1. CuTi3 (P4/mmm, tetragonal): rMS-RPBEl volume 16 Å³ per atom [experiment: volume = 15.53 Å³/atom (diffraction)]